Calculated properties

PdRhLaSbAs (space group P4/nmm), neutral interstitial carbon (C_i), 30-atom host supercell; rev-vdW-DF2; average DOS within approximately ±0.4 eV of the Fermi level 0.440 states/eV per atom
Zn2AgSc (space group Fm-3m), (110) surface, 13.5 Å thin film; DFT-r2SCAN; theoretical band gap 0.00 eV
FeCo2Ge (space group Pm-3m); MS-PBEl (remark: doubtful: it includes the strain energy of another functional's geometry); formation energy -0.24 eV/atom [measured: FeCo2Ge (Fm-3m): formation enthalpy = -46.39 kJ/mol (powder, 298 K, high-temperature direct synthesis calorimetry)]
Ga5As3Te3 (space group Pmm2), substitutional cadmium impurity at the gallium site (CdGa) (next to 3 As and 1 Te), 1 out of 15; DFT-r2SCAN; average DOS within approximately ±0.4 eV of the Fermi level 0.115 states/eV per atom
ThNa2K2O4 (space group C2/m); DFT-PBEsol (remark: without LO-TO splitting); highest phonon wavenumber at q = 0 (without LO–TO splitting) 520 cm^-1
Co3Zn (space group P-6m2), (11-20) surface, 3.8 Å film; HSE12s (remark: doubtful: it includes the strain energy of another functional's geometry); γ_surf 1.10 J/m^2
AlNi4 (space group Imma); EAM (force field); V/N 12.1 Å³ per atom
Li2H6S3O (space group Cm); HSE06+D3; theoretical band gap 4.82 eV
MnSr2TeO6 (space group I4/m), (100) surface, 5.6 Å thin film; DFT-r2SCAN (remark: not the ground state); maximum site-projected spin moment 2.445 Bohr magnetons
chalcopyrite MgSiAs2 (space group I-42d), Cr substituting for Si, 1 in 16; PBEsol+DMFT; maximum long-time d-shell magnetic moment in the paramagnetic phase 2.599 Bohr magnetons; maximum instantaneous local moment of a d shell 2.992 Bohr magnetons
Al3RhLa3Ge2 (space group P31m), neutral interstitial nitrogen (N_i), 27-atom host supercell, chemical potentials taken from the elemental phases; DFT-HSE06 (remark: doubtful: it includes the strain energy of another functional's geometry); E_f -0.35 eV
RuCrMo2N4 (space group P-3m1), (10-10) surface, 4.9 Å thin film; DFT-HSE06; theoretical band gap 0.00 eV